Formula & Symmetry & System & Theory & Remark & Result & experiment \\
\hline
GaAlPBi & No. 46 & - & DFT (PBE) & - & mean atomic volume 27 Å3/atom & - \\
PtPd2NiSi4 & Pm & - & BLYP & - & electronic DOS in a window of about ±0.2 eV centered on the Fermi energy 0.262 states/eV per atom & - \\
Cu3Au-type PtNi3 & - & - & revTPSS & - & mean atomic volume 12 Å3/atom & - \\
Cd3HgS2Se2 & No. 156 & +2% biaxial (0001) strain at constant perpendicular cell length & r2SCAN meta-GGA & - & E_strained − E_unstrained 7.433 meV atom⁻¹; mean in-plane stress σ∥ (positive = tensile) 2.304 GPa & - \\
Mo2W2Se7Te & No. 8 & - & optB88-vdW & doubtful: it includes the strain energy of another functional's geometry & heat of formation -0.5 eV per atom & - \\
SnSiGe8C2 & Cm & +1.6% biaxial strain in the (010) plane, other dimensions held & PET-MAD-S 1.6 (machine-learned potential) & - & E_strained − E_unstrained 6.265 meV atom⁻¹; mean in-plane stress σ∥ (positive = tensile) 3.060 GPa & - \\
LaB6 & No. 221 & - & WC & - & mean atomic volume 10 Å3/atom & volume 10.26 Å³/atom (diffraction) \\
Al3Ga3N3As2P & No. 157 & under biaxial strain of -3.6% in the (0001) plane & DFT (PBEsol) & - & a 5.917 Å; c 6.047 Å; ρ 4.645 g cm⁻³; mean NN distance 2.031 Å; d_min(As–first shell) 2.327 Å; largest As–ligand distance in the first coordination shell 2.429 Å & - \\